{"formula": "lanthanum orthotellurate (La2TeO6)", "sg": "R-3", "experiment": "La2TeO6 (P212121): optical gap 4.3 eV (roughly, at an unstated temperature, from a diffuse-reflectance Tauc plot, on a powder)", "xc": "hybrid DFT (HSE06)", "calculated smallest valence-to-conduction band gap at the same k-point [eV]": 5.594}
{"formula": "Pd3Rb2Te4", "sg": "Fddd", "case": "keeping the Rb2Pd3Se4 lattice", "xc": "DFT (PBE)", "average nearest-neighbor distance [Å]": 2.867, "Te-site bond length averaged over the 3 nearest neighbours [Å]": 2.633}
{"formula": "Al2GaIn3N6", "sg": "P3m1", "case": "+1.5% (10-10) biaxial strain", "xc": "revTPSS", "remark": "doubtful: the gap is so narrow that the bands may be crossed or inverted", "calculated smallest valence-to-conduction band gap at the same k-point [eV]": 0.038}
{"formula": "Sn2InCuO6", "sg": "Pmm2", "case": "uniaxially strained by +2.4% along [001]", "xc": "MACE-MPA-0 (machine-learned potential)", "strain-induced change in total energy [meV/atom]": 2.227, "σ_uniaxial (tensile > 0) [GPa]": 2.047}
{"formula": "KI", "sg": "Fm-3m", "experiment": "melting point 682 °C (rock-salt)", "xc": "DFT (r2SCAN)", "hole effective mass (harmonic mean over directions) [m₀]": 1.106, "T_m [K]": 850.2}
{"formula": "InY2N3", "sg": "C2/c", "xc": "PET-OMat-S (machine-learned potential)", "formation enthalpy [eV/atom]": -1.1}
{"formula": "HfTiO4", "sg": "P-4m2", "case": "at 3 GPa", "xc": "TPSS", "remark": "doubtful", "m_e* [m₀]": 1.10}
{"formula": "YLaMgO4", "sg": "I4mm", "case": "keeping the MgLaScO4 lattice", "xc": "DFT (PBEsol)", "hole effective mass (harmonic mean over directions) [m₀]": 2.141}
{"formula": "HfWSiPd", "sg": "Pmmm", "case": "at 10 GPa", "xc": "DFT (PBE)", "remark": "without LO-TO splitting", "highest Γ-point phonon frequency [cm^-1]": 298}
{"formula": "GaSc4N5", "sg": "C2/m", "xc": "PET-OMAD-S (machine-learned potential)", "Voigt–Reuss–Hill shear modulus [GPa]": 137.7, "Young's modulus (Voigt–Reuss–Hill average) [GPa]": 335.2, "Poisson's ratio (Hill)": 0.218, "longitudinal wave velocity of the polycrystalline aggregate [km/s]": 8.815, "aggregate shear-wave velocity V_S [km/s]": 5.296, "elastic Debye temperature θ_D [K]": 788.7}
{"formula": "Ruddlesden-Popper Sr2ZrO4", "sg": "I4/mmm", "xc": "GLLB-SC", "calculated bandgap [eV]": 6.2}
{"formula": "AlInSb2", "sg": "P-4m2", "case": "+1% (110) biaxial strain", "xc": "revTPSS", "V/N [Å3/atom]": 32}